Simulation summary

Crystal  Symmetry  System  Functional  Remark  Result  experiment
rhombohedral Cr₂S₃  R3̄  -  a test of r²SCAN's magnetic order (no splitting calculated)  -  mean altermagnetic splitting in HSE06 0.000 eV  -
RbN  P4/nmm  -  r2SCAN meta-GGA  -  formation energy -0.13 eV per atom  -
CsLaGe  Pnma  -  r2SCAN meta-GGA  -  calculated band gap 0.70 eV  -
TaVPt₆  P4/mmm  (112) face  r2SCAN meta-GGA  -  surface energy 1.96 J/m²  -
Ga₄O₅  C2/c  -  r2SCAN meta-GGA  -  calculated least direct gap 2.95 eV  -
Fe₂Ge₂O₃Cl₈  P3̄  -  r²SCAN+U+rVV10  -  largest atomic moment 3.54 μB; magnetisation 0.00 T; lead of parallel spins over the best other order -388 meV per magnetic atom  -
MgHg7Te8  R3m  -  r²SCAN+rVV10  -  formation energy -0.27 eV per atom  -
FeB₃O₆  P6₃/mmc  reaction: cathode_Li  the RPA on a reaction (on r²SCAN's orbitals, with some energies from r²SCAN+U)  from its rivals  mean voltage with Li down to 1.5 V by the RPA 2.59 V  -
LiMgGaAlPbBi  Pm  -  r2SCAN meta-GGA  -  volume 24.4 Å³ per atom  -
Sn2(PO4)F  P-421m  -  r²SCAN+rVV10  -  formation energy -2.02 eV per atom  -
Nb7O17  C2/c  -  r2SCAN meta-GGA  -  density 5.29 g/cm³; energy above competing phases 15 meV/atom; cohesive energy 6.76 eV/atom; states at Fermi level 0.17 per eV per atom  -
Zr₂RuO₆  Pbcn  -  r2SCAN meta-GGA  -  volume 11.8 Å³ per atom  -
SrI2Br4  I41/a  -  r²SCAN+rVV10  -  volume 35.3 Å³ per atom  -
CuAuCrO₅  P2₁/m  -  r²SCAN+U  -  formation energy -1.02 eV per atom  -
MnCo2B4  Immm  -  r²SCAN with spin-orbit coupling, self-consistent  -  self-consistent anisotropy constant K in r2SCAN 0.39 MJ/m³; self-consistent anisotropy energy per magnetic atom in r2SCAN 0.130 meV  -
MgPtMoO₆  Pna2₁  -  r2SCAN meta-GGA  -  formation energy -1.72 eV per atom  -
LaVO₄  P6₂22  -  r2SCAN meta-GGA  -  calculated band gap 3.80 eV  LaVO4 (monoclinic monazite, P21/c): band gap = 3.4 eV (powder, 300 K, diffuse reflectance)
FeN  F-43m  double counting: fixed, bands: r2scan, kelvin: 600  r²SCAN+DMFT at 600 K with a fixed double counting, paramagnetic  -  paramagnet's gap by DMFT 0.0 eV; mass enhancement by DMFT 1.45; electronic heat capacity coefficient γ by DMFT, per formula unit 4.3 mJ/(mol K²); paramagnet's largest lasting local moment along one axis by DMFT 0.32 μB; largest instantaneous local moment along one axis by DMFT 1.80 μB  -
TiCu₃Au₂  Pmm2  -  r2SCAN meta-GGA  -  formation energy -0.14 eV per atom  -
Ti₃Ta₂NbMn₆Ge₅Si  Amm2  -  r2SCAN meta-GGA  -  shear modulus 89 GPa; Young's modulus 221 GPa  -
V3CN2  P63/mmc  -  r2SCAN meta-GGA  -  shear modulus 234 GPa; Young's modulus 569 GPa  -
O3-NaRhO2  R-3m  -  r2SCAN meta-GGA  -  shear modulus 76 GPa; Young's modulus 192 GPa  -
BaLa₂SnTe₂  Pmmn  -  r2SCAN meta-GGA  -  volume 38.1 Å³ per atom  -
Nb₃MnP₄  P6₃/mmc  -  r²SCAN+rVV10  -  density 6.10 g/cm³; energy above competing phases 11 meV/atom; cohesive energy 5.73 eV/atom; states at Fermi level 0.31 per eV per atom  -